DFT results

Ruddlesden-Popper Ba2ZrO4 | DD-r²SCANH with spin-orbit coupling | calculated energy gap: 5.7 eV
As (P2/m) | r2SCAN meta-GGA | mean atomic volume: 26 A^3/atom; vs experiment: As (R-3m): volume = 21.33 Å³/atom (78 K, diffraction)
Ce2IrPt4Si3 (Ibam) | r2SCAN meta-GGA | formation enthalpy: -1.1 eV/atom
Mg2BeTeF4 (I-42d) | DFT (PBE) | mean atomic volume: 23 A^3/atom
LuPt (Fm-3m) | r2SCAN meta-GGA | total magnetic moment per atom: 0.0 μ_B/atom
ThZrCl8 (I-4) | r²SCAN+rVV10 | total magnetic moment per atom: 0.0 μ_B/atom
Cu2HgO4 (I41/a) | DFT (PBE) | mean atomic volume: 12 A^3/atom
PbSb2Te4 (R-3m) | r2SCAN meta-GGA | formation enthalpy: -0.2 eV/atom
Li8O(BO3)2 (P-1) | r2SCAN meta-GGA | total magnetic moment per atom: 0.0 μ_B/atom
GaAlF4 (P4/mbm) | r²SCAN+rVV10 | formation enthalpy: -3.1 eV/atom
SrSnN2 (I-4m2) | r2SCAN meta-GGA | formation enthalpy: -0.3 eV/atom
VFeRu2 (Fm-3m) | r2SCAN meta-GGA | mean atomic volume: 13 A^3/atom
Sc3As2 (R-3) | r2SCAN meta-GGA | total magnetic moment per atom: 0.2 μ_B/atom
Ca2HfZrO6 (P2_1/c) | HSE06 hybrid DFT | calculated Eg^dir: 5.78 eV
Cu3Mn4ThO12 (Im-3) | r²SCAN+U | total magnetic moment per atom: 0.6 μ_B/atom; vs experiment: saturation moment per atom = 0.45 μB
CaAlF5 (C2/c) | r2SCAN meta-GGA | mean atomic volume: 11 A^3/atom; vs experiment: volume = 13.09 Å³/atom (diffraction)